- ordered Ba0.25Sr0.75BrI in #107: DFT-r2SCAN mean atomic volume 36.2 A^3/atom
- Pb3Sn3S4Se2 in #156, +2% [0001] uniaxial strain: DFT-r2SCAN wavenumber of the lowest-lying optical phonon at the Brillouin zone centre (negative if imaginary) 23.00 cm⁻¹
- Ba5Sb3P in #36: DFT-PBEsol mean atomic volume 37.6 A^3/atom
- ordered Mg0.5Zn0.25Cd0.25S in #82: EV93 calculated band-gap energy 3.22 eV
- NbSiAs in #129: DFT-r2SCAN theoretical density 6.694 g/cm^3, mean nearest-neighbour (NN) spacing 2.612 Å, lattice constant a 3.503 Å, c lattice constant 7.921 Å, average of the 9 shortest interatomic distances from the As site 2.872 Å [expt.: a = 3.491, c = 7.899 Å (diffraction)]
- Cs2NaRhF6 in #225, biaxially strained by +4.5% in the (001) plane: DFT-HSE06 calculated band-gap energy 4.35 eV
- GaBP2 in #115, under uniaxial strain of +1.6% in the [100] direction, other dimensions fixed: evGW@r²SCAN calculated band-gap energy 1.52 eV
- polar orthorhombic hafnium(IV) oxide in #29, -3% [001] uniaxial strain: vdW-DF3-opt2 E(ε) − E(0) 10.54 meV/atom, axial stress under uniaxial loading (tensile positive) -9.447 GPa
- CaCo2Si2 in #139: PBEsol+SOC D(E) averaged from about 0.2 eV below to about 0.2 eV above EF 0.437 states/eV per atom
- NaNCO in R3m, at 5 GPa: HSE06@PBE calculated band-gap energy 6.11 eV
- Ce2FeCo3P4 in #21: DFT-PBEsol average distance between Co and its 4 nearest neighbours 2.228 Å
- Li3CrMo2O6 in C2/m: DFT-PBEsol (remark: not the ground state; doubtful) G_Hill 89.69 GPa, aggregate Young's modulus Y (VRH) 224.7 GPa, maximum phonon frequency at Γ (simulation cell) 650.9 cm⁻¹, ΔE_mix vs. R-3m LiMoO2 and R-3m LiCrO2 37.16 meV/atom, Poisson's ratio (Voigt–Reuss–Hill average) 0.253, polycrystalline P-wave velocity 6.897 km/s
- copper zinc tin sulphide in #121: optB88-vdW mean atomic volume 20.8 A^3/atom [expt.: Cu2ZnSnS4 (I-4): volume 20.02 Å³/atom (293 K, diffraction)]
- ordered Mg0.75Zn0.25Se in #121: DFT-HSE06 formation energy per atom -1.27 eV atom⁻¹
- Bi4S3OCl4 in #156: rVV10 mean atomic volume 27.3 A^3/atom
- Pt2Co5NiGe4 in #42: DFT (LDA) D(E) averaged from about 0.4 eV below to about 0.4 eV above EF 1.083 states/eV per atom, spin polarization near the Fermi level -46.63 %, max. atomic spin moment ms 0.899 μB